DFT results

Q: What does rigid-ion Morse (force field) give for ZrGeO4 (Cm) (remark: without LO-TO splitting)?
A: The highest Γ-point phonon frequency is 1027 cm-1.
In experiments on ZrGeO4 (I41/a), the highest zone-centre phonon is 802 cm⁻¹ (powder, Raman spectroscopy).

Task: estimate the DFT-HSE06 result for Ir3Ge (Pm-3m).
Answer: volume per atom 14.1 Å3/atom

Q: What does DFT-r2SCAN give for GaAl3NAs3 (P3m1)?
A: The formation energy is -0.51 eV/atom.

Task: estimate the DFT-r2SCAN result for LiTaO3 (Pm-3m).
Answer: Hill-averaged shear modulus G_H 113.3 GPa, Hill Young's modulus E_H 288.9 GPa, stiffness matrix element C11 485.2 GPa, stiffness matrix element C12 78.22 GPa and stiffness matrix element C44 74.94 GPa
As measured, LiTaO3 (R3c) has a Young's modulus of 200 GPa (approximate value). As measured, LiTaO3 (trigonal, R3c) has a shear modulus of 92.02 GPa (298 K, Hill average of measured adiabatic single-crystal elastic constants).

Task: estimate the DFT-r2SCAN result for Sn3AsO4F3 (R3).
Answer: calculated minimum direct energy gap 3.725 eV

Task: estimate the LDA (VWN) result for LuPt2Al (Fm-3m).
Answer: average DOS within approximately ±0.2 eV of the Fermi level 0.431 states/eV per atom and ⟨v_F⟩ 8.219 10⁵ m/s

Task: estimate the vdW-DF-cx result for Ag3GaTe4 (I-42m) (remark: doubtful: it includes the strain energy of another functional's geometry).
Answer: formation energy 0.04 eV/atom

Task: estimate the DFT-PBEsol result for CoPd2Zn (P4mm).
Answer: magnetic moment 0.47 Bohr magnetons per atom